compound, space group, system, method, remark, result, expt.
Pb2ZrSnO6, P4/mmm, -, SevenNet-l3i5 (machine-learned potential), -, K0 150 GPa, -
BiCo₆InN₂, P4/mmm, -, RPBE, -, density of states within about 0.2 eV of the Fermi energy 0.718 states/eV per atom; spin polarization P close to the Fermi level -60.81 %; largest on-site spin moment 1.035 μ_B, -
ordered Ta₀.₂₅Nb₀.₇₅P, C2, -, PET-OMAD-S (machine-learned potential), without LO-TO splitting, ω_max(Γ) 391 1/cm, -
ScYN₂, P4/mmm, -, LDA, -, V/N 12.6 Å³ per atom, -
hexagonal sodium bismuthide, P6₃/mmc, -, PW91, -, softest optical mode frequency at q = 0 (negative if unstable) -51.59 1/cm, -
ordered InSb₀.₅As₀.₅, P-4m2, -, RPBE, -, calculated E_gap 0.00 eV, "InSb0.5As0.5 (alloy, zinc blende, F-43m): band gap 0.11 eV (film, 5 K, magneto-infrared transmission)"
iron selenide, -, ultrathin sheet, PBEsol, doubtful, softest optical mode frequency at q = 0 (negative if unstable) 147.2 1/cm, -
titanium orthosilicate, Cmmm, -, PBE, -, E_f -2.78 eV/atom, -
Sn₃CdO₄, P4mm, -, rev-vdW-DF2, -, V/N 18.9 Å³ per atom, -
Ga₈Te₃Se₃S₂, Cm, +1.5% uniaxial strain along [010], HSE06@PBE, -, calculated minimum direct band gap 1.142 eV, -
WSTe, R3m, +1% biaxial strain in the (0001) plane, r2SCAN+rVV10, -, V/N 21.8 Å³ per atom, -
CuCrTe₂, P-4m2, -, SevenNet-0 (machine-learned potential), -, V/N 28.0 Å³ per atom, -